DFT results

revPBE predicts that MnNiCl4 (Cmmm) has a net spin moment of 0.5 μ_B/atom.

GGA-PBE predicts that FeCoB2 (P21/m) (+3% uniaxial strain along [100]) has a net spin moment of 0.3 μ_B/atom.

revPBE gives a two-dimensional (2D) nanosheet of CoCrS2Br2 a net spin moment of 0.5 μ_B/atom.

GGA-PBE predicts that TiPtAl2 (Fm-3m, #225) (uniaxial [110] strain of +0.5%) has a net spin moment of 0.5 μ_B/atom.

Experiment gives LuFe2 (Fd-3m) a saturation moment per atom of 0.99 μB (4.2 K, saturation magnetization). LDA (VWN) predicts that cubic Laves phase LuFe2 (spins antiparallel between neighbouring (001) planes) has a net spin moment of 0.0 μ_B/atom.

PBE0 predicts that CsFeS2 (Immm, #71) (uniaxial [010] strain of +1.5%) has a net spin moment of 0.0 μ_B/atom.

r²SCAN+rVV10 gives CoSbO4 (I-4m2) (remark: doubtful) a net spin moment of 0.3 μ_B/atom.

GGA-PBE predicts that CaAgCoAs2 (I-4m2) (-2.25% biaxial strain in the (110) plane) (remark: not the ground state) has a net spin moment of 0.2 μ_B/atom.

GGA-PBE gives NaCo5O3F5 (Cm, #8) (uniaxial [010] strain of +1.5%) (remark: not the ground state) a net spin moment of 1.1 μ_B/atom.

rev-vdW-DF2 gives VSn3S7Se (P3m1, #156) ((0001) plane strained biaxially by +2%, remaining dimensions unchanged) a net spin moment of 0.1 μ_B/atom.

Experimentally, HfFe2 (Fd-3m) has a net moment of 1.12 μB/atom (at 4.2 K). GGA-PBE predicts that C14 HfFe2 (P63/mmc, #194) has a net spin moment of 1.0 μ_B/atom.

GGA-PBE predicts that Mn2CoNiSb2 (R3m, #160) (+1.6% (11-20) biaxial strain) has a net spin moment of 1.2 μ_B/atom.

GGA-PBEsol predicts that FeZn3Ni3Ge (P4mm, #99) has a net spin moment of 0.4 μ_B/atom.

GGA-PBEsol predicts that TiBiFe2O6 (R3, #146) (uniaxial ε_[1-100] = +2.4%, ε⊥ = 0) (remark: not the ground state) has a net spin moment of 0.9 μ_B/atom.

LDA predicts that SnReSe4 (P3m1, #156) (at a pressure of 2 GPa) has a net spin moment of 0.1 μ_B/atom.

When CuCr2Se4 (Fd-3m) is measured, the saturation moment per atom is 0.706 μB (spinel, 4 K). GGA-PBEsol gives spinel CuCr2Se4 a net spin moment of 0.7 μ_B/atom.

GGA-PBEsol predicts that low-temperature 4H-SrMnO3 (-1.5% (001) biaxial strain) (remark: not the ground state) has a net spin moment of 0.6 μ_B/atom.

Measurements on YCo5 (P6/mmm) find a saturation moment per atom of 1.38 μB. GGA-PBE gives CaCu5-type YCo5 a net spin moment of 1.2 μ_B/atom.

PBE+U gives AgVTiO4 (Cmcm, #63) a net spin moment of 0.0 μ_B/atom.

GGA-PBE predicts that MnGa4 (Im-3m, #229) (uniaxial ε_[110] = -3%, ε⊥ = 0) has a net spin moment of 0.0 μ_B/atom.

GGA-PBE predicts that NdFeO3 (Pm-3m, #221) (at a pressure of 20 GPa) (remark: not the ground state; doubtful) has a net spin moment of 0.1 μ_B/atom.

GGA-PBE gives K4VBi2 (Cmcm) a net spin moment of 0.0 μ_B/atom.

PBE+U gives CsVO3 (Pbcm, #57) a net spin moment of 0.0 μ_B/atom.

r²SCAN gives FeSb (P63/mmc, #194) (spins antiparallel between neighbouring (0001) planes) a net spin moment of 0.0 μ_B/atom.

GGA-PBE gives Ta2NbCrN4 (P3m1, #156) ((11-20) plane strained biaxially by -2.25%, remaining dimensions unchanged) a net spin moment of 0.1 μ_B/atom.

GGA-PBEsol predicts that Mn3PO7 (R3m, #160) has a net spin moment of 1.1 μ_B/atom.

AM05 gives CuVSSe (Pmm2, #25) ((001) plane strained biaxially by +1%, remaining dimensions unchanged) a net spin moment of 0.5 μ_B/atom.

GGA-PBEsol predicts that VMnAl2B2 (Amm2, #38) ((001) plane strained biaxially by +2%, remaining dimensions unchanged) has a net spin moment of 0.2 μ_B/atom.

PBE+rVV10L gives LaFe3Sn2 (P6/mmm) (on the lattice of LaRu3Sn2) a net spin moment of 1.1 μ_B/atom.

As measured, unstrained CrTe (NiAs type, P63/mmc) has a saturation moment per atom of 1.23 μB. LDA predicts that NiAs-type CrTe (shear strain of +1.5% between the [11-20] and [0001] directions) has a net spin moment of 1.7 μ_B/atom.

r²SCAN predicts that MnFeCo2 (P4mm, #99) (uniaxial ε_[100] = +1%, ε⊥ = 0) has a net spin moment of 2.3 μ_B/atom.

PBE+U gives Ba3GdInS6 (R-3c) a net spin moment of 0.6 μ_B/atom.